{"compound": "LaTaO4", "space_group": "Cmc21", "system": "(010) surface, 22.5 Å film", "method": "PBE", "CBM depth below vacuum [eV]": 2.76}
{"compound": "C", "system": "2D sheet", "method": "HSE06", "remark": "doubtful", "work function [eV]": 4.27}
{"compound": "monoclinic Ru2GaP (1 0 0)", "space_group": "P21, monoclinic", "system": "slab thickness = 4.7 Å", "method": "PBEsol", "valence band maximum below the vacuum level [eV]": 4.73}
{"compound": "hexagonal InN", "system": "neutral O_{i}, periodic cell with 36 atoms", "method": "PBEsol", "maximum host-atom displacement Δr_max [Å]": 0.545}
{"compound": "wurtzite GaSb (10-10)", "system": "slab thickness = 11.2 Å", "method": "PBEsol", "computed bandgap energy [eV]": 0.37, "observed": "GaSb (P63mc): band gap = 0.84 eV (nanostructure, monochromated valence EELS onset)"}
{"compound": "Hf2SnSiO8", "space_group": "I-4m2", "system": "Bi substituting for Hf (4-fold site), 1 in 4", "method": "LAK", "remark": "doubtful", "M_tot per cell [μB]": 0.111, "largest atomic spin magnetic moment [μB]": 0.023}
{"compound": "Fe", "space_group": "I4/mmm", "system": "Al substituting for Fe, 1 in 32", "method": "PBE", "substitutional energy [eV]": -0.68}
{"compound": "monoclinic Cd3SSeTe (0 1 0)", "space_group": "Cm, monoclinic", "system": "slab thickness = 6.5 Å", "method": "HSE06@PBE", "valence band maximum below the vacuum level [eV]": 6.08}
{"compound": "MoSiC2", "space_group": "P3m1", "method": "r²SCAN", "unit-cell edge length a [Å]": 3.112, "lattice constant c [Å]": 5.543, "theoretical density [g/cc]": 5.290, "mean NN distance [Å]": 1.930, "minimum atomic pair distance r_min [Å]": 1.883}
{"compound": "orthorhombic IrPtGe2", "space_group": "Pmc21, orthorhombic", "method": "PBEsol", "DOS near E_F (about ±0.2 eV) [states/eV per atom]": 0.164}
{"compound": "ilmenite LiNbO3 (0001)", "system": "slab thickness = 14.2 Å", "method": "r²SCAN", "surface energy [J/m2]": 0.33}
{"compound": "IrCoGeSi", "space_group": "P21", "system": "(100) surface, 4.7 Å film", "method": "PBE", "surface energy [J/m2]": 1.14}
{"compound": "InGaSe2", "space_group": "P63mc", "system": "P substituting for Se (next to 3 Ga), under -1.5% of biaxial strain in the (0001) plane, 6.25% P", "method": "HSE06+D3(BJ)", "remark": "doubtful", "M_tot per cell [μB]": 0.500, "largest atomic spin magnetic moment [μB]": 0.116}
{"compound": "Pb4S3Se", "space_group": "R-3m", "system": "(11-20) surface, 4.3 Å film", "method": "PBE", "valence band maximum below the vacuum level [eV]": 4.82}
{"compound": "BaPbS2O6", "space_group": "P21/m", "method": "optB88-vdW", "remark": "doubtful: it includes the strain energy of another functional's geometry", "formation energy from the elements [eV per atom]": -1.98}
{"compound": "orthorhombic HfZr3O8", "space_group": "Amm2, orthorhombic", "system": "neutral V_{O} (site 4 of 6), 24-site supercell, all Δμ = 0 relative to the elemental phases", "method": "RPBE", "formation energy E_f [eV]": 5.84}